DFT results

SnSSe in C2/m was studied in hybrid DFT (HSE06), where its calculated minimum direct energy gap equals 1.785 eV. In the lab, SiC (3C, F-43m) shows a smallest direct gap of 6.0 eV (298 K). 2H-SiC in No. 186 was studied in HSE06@PBE, where its calculated minimum direct energy gap equals 5.028 eV. Within HSE06@PBE, zhangpeishanite (BaFCl) is found to have a calculated minimum direct energy gap of 6.868 eV. A (110) film of Cu1 O2 Zn1 (~8 Å slab cut parallel to the {110} planes of the tetragonal parent structure) was studied in HSE03, where its calculated minimum direct energy gap equals 0.337 eV. the Ag2 Br3 Li1 (100) surface in No. 65 (slab thickness = 8.4 Å) was studied in DFT (PBEsol), where its calculated minimum direct energy gap equals 1.741 eV. Within revTPSS, the Pb1 S1 Sn1 Te1 (11-20) surface in No. 160 (slab thickness = 8.8 Å) is found to have a calculated minimum direct energy gap of 1.124 eV. In the lab, Cd1 Cl2 (R-3m) shows a band gap of 6.4 eV (single crystal, near-normal-incidence reflectance). Cd1 Cl2 in No. 166 was studied in PBE0@PBE, where its calculated minimum direct energy gap equals 5.681 eV. A sheet of ordered Sn0.5Ge0.5S in No. 26 (2-layer-thick film) was studied in PBE0@PBE, where its calculated minimum direct energy gap equals 2.395 eV. A sheet of GeSSe in P2/m (1 layer) was studied in DFT (r2SCAN), where its calculated minimum direct energy gap equals 0.370 eV. In experiments on GeSe (Pnma), the smallest direct gap is 1.52 eV (nanostructure, 4 layers, diffuse reflectance). Within HSE06@PBE, a sheet of orthorhombic GeSe (3-layer-thick film) is found to have a calculated minimum direct energy gap of 1.370 eV. When CdTe (P63mc) is measured, the band gap is 1.47 eV (film, UV-Vis absorption). Within HSE06@PBE, the hexagonal CdTe (10-10) surface (slab thickness = 4.0 Å) is found to have a calculated minimum direct energy gap of 2.479 eV. A (100) film of Ge3 Mg2 O8 (about 10 Å thick, orientation given in the ordered crystal's axes, with tin in place of the outermost magnesium) was studied in HSE06@PBE, where its calculated minimum direct energy gap equals 4.728 eV.